Calculated properties

boron nitride [P-6m2, #187] by rVV10 (remark: doubtful) => lattice constant c 6.578 Å [observed: a = 2.504, c = 6.674 Å (α-BN, graphite type)]
ordered Hf0.25Zr0.75Si [Pm, #6] by LDA => lattice constant a 6.880 Å, lattice constant b 3.751 Å, lattice constant c 10.46 Å, density 6.943 g/cm³, mean distance to the nearest neighbour 2.571 Å, β of the conventional cell 90.00 °
CdSnI3Br [Cm, #8], 2D slab, 2-layer stack by rev-vdW-DF2 (remark: doubtful) => ionization potential 6.01 eV
bcc gold(111) surface, t_film = 5.6 Å by LDA => density of states within about 0.2 eV of the Fermi level 0.229 states/eV per atom
ordered Mg0.75Cd0.25(0001) surface [P6_3/mmc, #194], t_film = 10.1 Å by PBE => mean distance to the nearest neighbour 3.144 Å, distance between the film's outermost nuclei 7.880 Å, shortest distance between two atoms 3.137 Å
LiAg3(100) surface [I4/mmm, #139], t_film = 6.0 Å by PBEsol => mean distance to the nearest neighbour 2.770 Å, distance between the film's outermost nuclei 4.097 Å, shortest distance between two atoms 2.728 Å
MnRhP4(110) surface [P2/m, #10], t_film = 9.7 Å by LDA => mean distance to the nearest neighbour 2.206 Å, distance between the film's outermost nuclei 7.968 Å, shortest distance between two atoms 2.148 Å
PbSn2Se3 [P-3m1, #164] by PET-MAD-S 1.6 (machine-learned potential) => formation energy -0.51 eV/atom
gallium monotelluride [R3m, #160], 2D slab, thickness 1 layer by PBE+D3(BJ) => ionization potential 5.32 eV [observed: GaTe (C2/m): ionisation energy 4.95 eV]
Ti2Cr6CN3 [C2, #5] by PBEsol => mean distance from Ti to its 3 nearest neighbours 2.004 Å, mean distance from Cr to its 3 nearest neighbours 1.935 Å
B2 CoTi [Pm-3m], (110) surface, 6.3 Å film by PBE => work function 4.16 eV
Li2RhGa(110) surface [F-43m, #216], t_film = 4.2 Å by PBEsol => mean distance to the nearest neighbour 2.492 Å, distance between the film's outermost nuclei 3.074 Å, shortest distance between two atoms 2.389 Å
K2BiAsSnS6 [P3, #143] by LDA => longitudinal speed of sound in a polycrystal 3.749 km/s, transverse speed of sound in a polycrystal 1.982 km/s, elastic Debye temperature 224.9 K
BiSbS3 [R3m, #160], 2D slab, thickness 1 layer by PBE+D3(BJ) => mean distance to the nearest neighbour 2.734 Å, height between the outermost atoms 6.581 Å, lattice constant a 3.931 Å
trisilicon tetranitride, slab cut parallel to the (0001) plane, approximately 7 Å thick by PBEsol => theoretical smallest direct gap 1.901 eV
tantalum monoarsenide [I4_1md, #109] by LDA => formation energy -0.61 eV/atom
PdAu, slab cut parallel to the (11-20) plane, parent-cubic {110} orientation, thickness of about 8 Å, with replacement of the outermost palladium by platinum by r2SCAN => density of states within about 0.2 eV of the Fermi level 0.992 states/eV per atom
LuScTa2O8 [P2], Ir substituting for Ta (site 1 of 2), 1 in 4 by PBE (remark: doubtful: it includes the strain energy of another functional's geometry) => substitution energy 8.62 eV
Pd3SeS5, 2D slab by PBEsol (remark: doubtful) => electron affinity 5.10 eV
boron subarsenide(0001) surface [R-3m, #166], t_film = 7.9 Å by HSE06 => theoretical smallest direct gap 2.240 eV [observed: B6As (R-3m): smallest direct gap 3.46 eV (film, room-temperature spectroscopic ellipsometry)]
CoNi3B2 [Fmm2, #42] by MACE-MPA-0 (machine-learned potential) => volume 8.8 Å³/atom
ordered Mo0.5W0.5Te2 [P-1, #2], neutral vacant Te site (site 3 of 4), 24 atoms per supercell, pure elements as reference by rVV10 => formation energy 2.73 eV
alpha-elemental iron(111) surface, t_film = 4.0 Å by PBE+rVV10L (remark: doubtful: it includes the strain energy of another functional's geometry) => surface energy 3.01 J/m2 [observed: Fe (δ, Im-3m): mean surface energy 2.22 J/m² (high temperature, near melting point)]
Ti3Al8 [C2/m, #12] by PBEsol (remark: doubtful: it includes the strain energy of another functional's geometry) => formation energy -0.35 eV/atom